Computed values

| Formula | Symmetry | Case | measured | Method | Remark | Calculated electronic band gap [eV] |
|---|---|---|---|---|---|---|
| rhombohedral NiPbCl6 | R-3, #148 | - | - | DFT-PBEsol | - | 0.23 |
| monoclinic V2MoTe6 | C2/m, #12 | +1.5% uniaxial strain along [100], other dimensions held | - | rMS-RPBEl | - | 0.00 |
| tetragonal Cd4Sb2Te | I4/mmm, #139 | - | - | HSEsol+SOC | - | 0.00 |
| orthorhombic Cs3VO2S2 | Imm2, #44 | - | - | DFT-HSE06 | - | 3.38 |
| Na2BePbP2 | P3m1 | - | - | DFT (LDA) | - | 0.21 |
| tetragonal LiIn3P2Te2 | P-4m2, #115 | - | - | DFT-HSE06 | - | 1.62 |
| orthorhombic Fe3PtPdNi7 | Pmmm, #47 | - | - | DFT-PBEsol | - | 0.00 |
| monoclinic Ba4Au2SbP | P2/m, #10 | on the lattice of Ba4Au2AsP | - | DFT-HSE06 | - | 0.32 |
| MnAl6 | Cmcm | +3.6% shear strain between [001] and [100] | unstrained MnAl6 (Cmcm): band gap 0 eV (metallic, no gap) | DFT-HSE06 | - | 0.00 |
| monoclinic Ge2H12B2N2 | P21/c, #14 | at 1 GPa | - | LC-ωPBE | - | 9.94 |
| vacancy-ordered double perovskite Rb2SeBr6 | - | at 4 GPa | - | DFT (LDA) | - | 1.34 |
| rock-salt CdS | Fm-3m | +3.6% biaxial strain in the (111) plane, other dimensions held | unstrained CdS (greenockite, P63mc): band gap 2.4 eV | DFT-PBEsol | doubtful: the gap is so narrow that the bands may be crossed or inverted | 0.06 |
| WMoS4 | Cmm2 | - | WMoS4 (alloy, P63/mmc): band gap 1.4 eV (photoluminescence at ambient conditions) | HSE06+D3(BJ) | - | 1.53 |
| rhombohedral KYS2 | R-3m, #166 | on the lattice of KLaS2 | KYS2 (R-3m): band gap 4.01 eV (doped, band edge in photoluminescence excitation) | DFT-HSE06 | - | 3.60 |
| calcia (CaO) | - | +2.4% uniaxial strain along [110], other dimensions held | unstrained CaO (Fm-3m): band gap 7.0 eV | r2SCAN+rVV10 | - | 4.09 |
| Pt6GeSi2 | Cmmm | - | - | DFT-r2SCAN | - | 0.00 |